Computed values

Q: What does GAM give for delta-AuSn (under uniaxial strain of +1% in the [0001] direction, other dimensions fixed) (remark: without LO-TO splitting)?
A: The highest-frequency Γ mode without LO–TO splitting is 116 cm-1.

Task: estimate the HISS result for Ir1 Ni1 Si2 Zr1 (space group I-4m2, no. 119) (using the ZrCoNiSi2 cell parameters) (remark: without LO-TO splitting).
Answer: highest-frequency Γ mode without LO–TO splitting 641 cm-1

Q: What does r2SCAN give for ordered Ge0.3Si0.7 (space group Imm2, no. 44) (remark: without LO-TO splitting)?
A: The highest-frequency Γ mode without LO–TO splitting is 502 cm-1.
In the lab, Ge0.3Si0.7 (alloy, Fd-3m) shows a highest zone-centre phonon of 499 cm⁻¹ (film, Raman).

Q: What does EAM (force field) give for Pd1 Ti1 Zr1 (space group I4mm, no. 107) (remark: doubtful: it relaxed to a cell whose proportions differ from the given one's by over 8%; without LO-TO splitting)?
A: The highest-frequency Γ mode without LO–TO splitting is 222 cm-1.